{"compound": "C3H5AuFN", "space_group": "No. 11", "method": "PBEsol+D3", "remark": "doubtful: it includes the strain energy of another functional's geometry", "formation energy per atom [eV/atom]": -0.16}
{"compound": "triuranium octoxide", "space_group": "No. 65", "system": "+1.5% biaxial strain in the (010) plane", "method": "DFT (PBEsol)", "magnetic moment per atom [Bohr magnetons per atom]": 0.18}
{"compound": "VNi intermetallic", "space_group": "No. 51", "method": "DFT (PBEsol)", "K_0 [GPa]": 228}
{"compound": "YCu2GeP", "space_group": "No. 107", "system": "on the lattice of YRu2GeP", "method": "HSE06 hybrid DFT", "calculated band gap [eV]": 0.00}
{"compound": "CaS2C2O6F6", "space_group": "No. 148", "method": "r2SCAN+D3(BJ)", "remark": "doubtful: it includes the strain energy of another functional's geometry", "formation energy per atom [eV/atom]": -1.85}
{"compound": "Ta3Fe5 intermetallic", "space_group": "No. 65", "method": "PET-OMat-S (machine-learned potential)", "remark": "without LO-TO splitting", "maximum zone-center phonon frequency (no LO-TO splitting) [cm-1]": 257}
{"compound": "C13H11Br2N2Sb", "space_group": "No. 8", "system": "at 4 GPa", "method": "HSE06 hybrid DFT", "calculated band gap [eV]": 2.76}
{"compound": "GaAlBi2", "space_group": "P63mc", "method": "mTASK", "remark": "doubtful", "DOS within ~0.2 eV of E_F [states/eV per atom]": 0.272}
{"compound": "C6I2N4S2", "space_group": "No. 14", "system": "at 6 GPa", "method": "r2SCAN+SOC", "calculated band gap [eV]": 0.40}
{"compound": "NiPbH6 (nickel lead hydride)", "space_group": "No. 166", "system": "+2.4% biaxial strain in the (10-10) plane", "method": "r2SCAN meta-GGA", "calculated band gap [eV]": 2.47}
{"compound": "NiCo6Ge", "space_group": "P-6m2", "method": "PET-OMat-S (machine-learned potential)", "formation energy per atom [eV/atom]": -0.04}
{"compound": "InGaN2 (indium gallium nitride)", "space_group": "No. 166", "method": "DFT (PBEsol)", "V/N [A^3/atom]": 11.0}
{"compound": "Y2ScGaN4 (yttrium scandium gallium nitride)", "space_group": "No. 47", "method": "PET-MAD-S 1.6 (machine-learned potential)", "remark": "without LO-TO splitting", "maximum zone-center phonon frequency (no LO-TO splitting) [cm-1]": 642}
{"compound": "Y4AuZn", "space_group": "P4/mmm", "system": "+1.2% biaxial strain in the (001) plane", "method": "r2SCAN meta-GGA", "V/N [A^3/atom]": 27.2}
{"compound": "PbN3Br", "space_group": "P21/m", "method": "DFT (PBEsol)", "K_0 [GPa]": 45}
{"compound": "Al3P2As", "space_group": "No. 156", "method": "DFT (PBEsol)", "K_0 [GPa]": 82}
{"compound": "GaPd6Te", "space_group": "P4/mmm", "method": "PET-OMat-S (machine-learned potential)", "lowest zone-center optical phonon frequency (negative if imaginary) [cm-1]": 29.72}
{"compound": "Zr5Se6Te4", "space_group": "P-3m1", "method": "r2SCAN+rVV10", "elastic stiffness coefficient c33 [GPa]": 37.25, "elastic stiffness coefficient c44 [GPa]": 11.80, "VRH Poisson's ratio": 0.219}
{"compound": "SnH3Cl", "space_group": "No. 36", "method": "PET-OMat-S+D3(BJ) (machine-learned potential)", "formation energy per atom [eV/atom]": -0.20}
{"compound": "Cs2ThI6 (cesium thorium iodide)", "space_group": "No. 225", "method": "MS-B86bl", "remark": "doubtful", "harmonic mean of the directional hole effective masses [m_0]": 1.693}
{"compound": "magnesium metasilicate", "space_group": "No. 14", "system": "+3% biaxial strain in the (100) plane", "method": "r2SCAN meta-GGA", "maximum first-shell Si–neighbour separation r_max [Å]": 1.674, "lattice strain perpendicular to the (100) planes [%]": -1.298}
{"compound": "ScTi2MnO6 (scandium titanium manganese oxide)", "space_group": "No. 146", "method": "DFT (PBEsol)", "magnetic moment per atom [Bohr magnetons per atom]": 0.40}
{"compound": "sodium hexafluoroantimonate", "space_group": "No. 225", "method": "DFT (PBEsol)", "lattice parameter along the a axis [Å]": 8.382, "ρ_calc [g/cm^3]": 2.918, "average nearest-neighbor distance ⟨d_NN⟩ [Å]": 1.952, "experiment": "a = 8.184 Å (diffraction)"}
{"compound": "K2CuAuCl6 (potassium copper gold chloride)", "space_group": "No. 139", "system": "+1.5% biaxial strain in the (001) plane", "method": "HSE06 hybrid DFT", "V/N [A^3/atom]": 28.2}
{"compound": "C10H12O8", "space_group": "P-1", "system": "at 4.5 GPa", "method": "r2SCAN+D3(BJ)", "remark": "without LO-TO splitting", "maximum zone-center phonon frequency (no LO-TO splitting) [cm-1]": 3256}
{"compound": "FeCo2Ga", "space_group": "P4/mmm", "method": "DFT (PBEsol)", "volumetric magnetocrystalline anisotropy K_mc (positive for easy axis, negative for easy plane) [MJ/m³]": -0.791, "orbital moment of the most magnetic element [Bohr magnetons]": 0.057, "VRH Poisson's ratio": 0.318, "v_L (polycrystal) [km/s]": 6.004, "v_t (polycrystal) [km/s]": 3.102, "θ_D from the mean sound velocity [K]": 461.9}
{"compound": "Ti3Ru4Ni2Al3 intermetallic", "space_group": "No. 164", "system": "P-3m1 order with 67% unlike pairs", "method": "OFR2", "DOS within ~0.4 eV of E_F [states/eV per atom]": 0.488}
{"compound": "CrSeS", "space_group": "No. 156", "system": "on the lattice of VSeS", "method": "r2SCAN+rVV10+SOC", "DOS within ~0.2 eV of E_F [states/eV per atom]": 0.499, "maximum spin magnetic moment on a single atom [Bohr magnetons]": 2.724, "maximum absolute m_orb over all atomic sites [Bohr magnetons]": 0.021}
{"compound": "Nb4Si4BiSb3", "space_group": "No. 107", "method": "PET-OMat-S (machine-learned potential)", "formation energy per atom [eV/atom]": -0.35}
{"compound": "C5H10N2O7P2", "space_group": "No. 2", "system": "at 4 GPa", "method": "HSE06+D3", "calculated direct band gap [eV]": 6.272}
{"compound": "LaMo2Si2C", "space_group": "No. 123", "method": "vdW-DF2", "formation energy per atom [eV/atom]": -0.36}
{"compound": "Sr4Hf4O11 (strontium hafnium oxide)", "space_group": "No. 38", "method": "HSE06 hybrid DFT", "calculated band gap [eV]": 1.54}